Calculated properties

According to GGA-PBEsol, CsFeI2Br in C2/m (spins up-up-down) has a mean NN distance of 2.743 Å.
At the HSE06+D3 level, C16H11IS in P1 shows a density of 1.752 g cm⁻³, a mean NN distance of 1.202 Å, a cell parameter a of 4.121 Å, a cell length b of 7.434 Å, a c-axis length of 11.51 Å and a d_avg (S site to first-shell neighbours) of 1.633 Å.
According to DFT-LDA, TaW3Se8 in P-6m2 (remark: doubtful: it includes the strain energy of another functional's geometry) has a formation energy per atom of -0.65 eV per atom.
According to HSE06 hybrid DFT, CaCuBi in P6_3mc (remark: doubtful) has a calculated energy band gap of 0.22 eV.
According to r2SCAN meta-GGA, TiSnTaS6 in P3m1 has a DOS within ~0.2 eV of EF of 0.297 states/eV per atom.
According to PET-OMAD-S (machine-learned potential), InAl5As4P2 in P3m1 (remark: without LO-TO splitting) has an ω_max(Γ) of 432 cm⁻¹.
At the rev-vdW-DF2 level, TaW2SnS8 in P3m1 shows a volume per atom of 19.3 Å³/atom.
According to GGA-PBEsol, Co2Pd2Fe3 in I4mm has a DOS within ~0.2 eV of EF of 0.664 states/eV per atom, a spin polarization near EF of -51.97 % and a maximum local spin moment of 2.837 μ_B.
According to r2SCAN meta-GGA, Ti3Pd2PtIn3 in P-62m (+3.6% uniaxial strain along [0001]) has a cell parameter a of 7.547 Å, a c-axis length of 3.249 Å, a density of 9.283 g cm⁻³, a mean NN distance of 2.753 Å, a shortest Pd nearest-neighbour distance of 2.700 Å and a longest Pd bond length in the first coordination shell of 3.249 Å.
At the r²SCAN-L level, Pd4Cu3Ge in I4/mmm (+1.2% biaxial strain in the (001) plane) shows a DOS within ~0.2 eV of EF of 0.322 states/eV per atom.
According to HSE06+D3, C5H4N2O2 in P2_1/m (-1% uniaxial strain along [010]) (remark: doubtful) has a hole conductivity effective mass (directional harmonic mean) of 6.625 mₑ.
According to WC, TiSiO4 (titanium orthosilicate) in Cmmm has a calculated energy band gap of 0.97 eV.
According to HSE06 hybrid DFT, Cu3Ti in Pmmn has a calculated energy band gap of 0.00 eV.
According to MACE-MPA-0 (machine-learned potential), La3YLu2O9 in P3m1 (+0.5% uniaxial strain along [0001]) has a volume per atom of 14.8 Å³/atom.
At the r²SCAN+SOC level, TiCrPd4 in C2/m (remark: not the ground state) shows a calculated energy band gap of 0.00 eV.
At the DD-RSH-CAM level, ilmenite-type zinc metagermanate shows a calculated energy band gap of 5.83 eV.
According to MACE-MPA-0 (machine-learned potential), Co3FeAl4 in P4/mmm has a formation energy per atom of -0.54 eV per atom.
At the PET-OMat-S (machine-learned potential) level, Y9Al3SO2 in P-3m1 (+0.75% uniaxial strain along [0001]) shows a volume per atom of 23.1 Å³/atom.
At the HSE06 hybrid DFT level, BaTa2S6 in C2/m shows a shortest Ta nearest-neighbour distance of 2.255 Å and a longest Ta bond length in the first coordination shell of 2.686 Å.
According to r2SCAN meta-GGA, ZnSiO3 (zinc metasilicate) in R3c has a volume per atom of 8.4 Å³/atom. Experiment gives ZnSiO3 (C2/c) a volume of 11.05 Å³/atom (diffraction).
At the SevenNet-0 (machine-learned potential) level, Ti2FeCoSb2 in R3m shows a polycrystalline shear modulus in the Voigt-Reuss-Hill approximation of 40.27 GPa, a Hill-averaged Young's modulus of 108.4 GPa, an elastic modulus C11 of 177.6 GPa, an elastic modulus C12 of 95.43 GPa, an elastic modulus C13 of 89.96 GPa and an elastic modulus C33 of 156.9 GPa.
At the r2SCAN meta-GGA level, MgCd5ZnTe7 in R3m (-1% uniaxial strain along [11-20]) shows an average strain perpendicular to the loading direction of 0.326 %.
At the WC level, Zr6FeBi2 in P-62m shows a DOS within ~0.2 eV of EF of 1.024 states/eV per atom.
According to r2SCAN meta-GGA, TiPdPb in F-43m has a bulk modulus B0 of 119 GPa.